| compound | space group | system | method | remark | calculated smallest direct gap [eV] | measured |
|---|---|---|---|---|---|---|
| CuBiO2 | Pnma | - | DFT (PBEsol) | - | 0.550 | - |
| MgGe2ZrO5 | P3m1 | (0001) biaxial strain, ε_∥ = +1.5%, ε_⊥ = 0 | rVV10 | - | 1.136 | - |
| LaY5O9 | Cm | - | DFT (r2SCAN) | - | 4.484 | - |
| 3R-tungsten disulfide | R3m | at 0.5 gigapascals | HSE06@PBE | - | 2.474 | WS2 (3R, R3m) at ambient pressure: smallest direct gap 2.06 eV (77 K, A exciton transition energy, exciton binding not added) |
| WMoSTe3 | P3m1 | [1-100] axis strained uniaxially by +1% | vdW-DF | - | 0.560 | - |
| Ge4SSeTe2 | Pm | under biaxial strain of -1.5% in the (010) plane | DFT (PBEsol) | doubtful: the gap is so narrow that the bands may be crossed or inverted | 0.151 | - |
| Ag2CdGeSe4 | I-42m | - | DFT (r2SCAN) | - | 0.291 | - |
| cadmium gallate spinel | - | - | PBE+D3(BJ) | - | 1.837 | band gap 3.5 eV (powder, diffuse reflectance) |
| InGaAl2O6 | Cm | - | PBE+D4 | - | 2.579 | - |
| In2GaAlP4 | P-4m2 | (001) biaxial strain, ε_∥ = +1%, ε_⊥ = 0 | HSE06@PBE | - | 1.928 | - |
| TiSiO4 (titanium orthosilicate) | F-43m | under biaxial strain of +0.75% in the (001) plane | DFT (PBE) | - | 4.153 | - |
| Ga5ScN6 | R3 | - | PBEsol0 | - | 4.112 | - |
| MgZn2S3 | Pmn2_1 | - | DFT (PBEsol) | - | 2.345 | - |
| AlSe (aluminum monoselenide) | - | nanosheet, uniaxial strain ε_xx = -0.75%, x ∥ shortest lattice vector | HSE06@PBE | - | 3.421 | - |
| Sc5AlN6 | C2/m | under biaxial strain of +2% in the (001) plane | DFT (PBE) | doubtful: the gap is so narrow that the bands may be crossed or inverted | 0.382 | - |
| YScLa2O6 | P-3m1 | - | DFT-LDA | - | 2.023 | - |
| Zr2SSe3 | - | nanosheet | PW91 | - | 0.990 | - |
| Al3AsSb2 | P3m1 | - | DFT (PBE) | - | 0.427 | - |
| HfZrTi2O8 | C2/m | under biaxial strain of +0.5% in the (100) plane | DFT (r2SCAN) | - | 2.567 | - |
| Ge2InGaS5 | P3m1 | - | hybrid DFT (HSE06) | doubtful: the step to a band edge, which was taken from another method's bands, may not hold here | 1.125 | - |
| ScAl2GaO6 | R3 | [1-100], [0001] shear strain component = +2.25% | SCAN | - | 5.177 | - |
| NaNbO3 (sodium niobate) | Pm-3m | - | GW (G0W0 from LDA) | - | 3.653 | NaNbO3 (Pbcm): smallest direct gap 4.45 eV (295 K, spectroscopic ellipsometry) |
| Tl3VSe4 | I-43m | -4.5% biaxial strain in the (001) plane | DFT (PBEsol) | - | 1.310 | - |
| HfTiS4 | I-4m2 | under biaxial strain of +1.5% in the (100) plane | LAK | - | 0.945 | - |
| InAlAs2 | F-43m | - | HSE06@PBE | - | 1.363 | - |
| Zn2SeTe | R3m | - | DFT (PBEsol) | - | 0.505 | ZnSe0.5Te0.5 (alloy, F-43m): band gap 2.3 eV |
| HgSO4 | Pmn21 | - | WC | - | 1.752 | - |
| CuAlCl2Br2 | Cm | [010] axis strained uniaxially by +2% | DFT-LDA | - | 1.422 | unstrained CuAlCl2Br2 (alloy, P-42c): optical gap 4.39 eV (diffuse reflectance onset) |
| Ga4Te2SeS | P3m1 | - | DFT-LDA | - | 0.270 | - |
| ZnPdO2 | Pmna | +2% biaxial strain in the (010) plane, other dimensions held | HSE06@PBE | - | 2.720 | - |
| YScInN3 | C2/m | at 16 GPa | DFT (PBEsol) | - | 1.486 | - |
| SnGeO4 | Cmmm | - | HSE03 | - | 2.091 | - |